Calculated properties

## Ag (space group Fm-3m)
DFT-LDA results
average volume per atom: 16.0 Å^3/atom
expt.: volume = 16.87 Å³/atom (diffraction)

## TaTiSiGe (space group No. 59), (100) biaxial strain, ε∥ = +2.4%, ε⊥ = 0
r2SCAN meta-GGA results
avg. NN distance rNN: 2.601 Å
shortest Si nearest-neighbour distance: 2.566 Å
longest Si–neighbour distance in the first coordination sphere: 3.039 Å

## brookite titanium dioxide (space group No. 61), (001) biaxial strain, ε∥ = +1%, ε⊥ = 0
LAK results
average electron effective mass: 1.82 m_0
expt.: unstrained TiO2 (anatase, I41/amd): electron mass = 1 m_e (smallest effective mass, slightly oxygen-deficient)

## trigonal selenium (space group No. 154), (0001) biaxial strain, ε = +1%
PBE+D3(BJ) results
unit-cell parameter a: 4.102 Å
cell parameter along the c axis: 5.107 Å
crystal density: 5.287 g/cm3
avg. NN distance rNN: 2.439 Å
shortest Se nearest-neighbour distance: 2.439 Å
longest Se–neighbour distance in the first coordination sphere: 2.439 Å
expt.: unstrained Se (metallic, P3121): density = 4.79 g/cm³ (298 K); unstrained Se (trigonal A8, P3121): a = 4.364, c = 4.959 Å (298 K)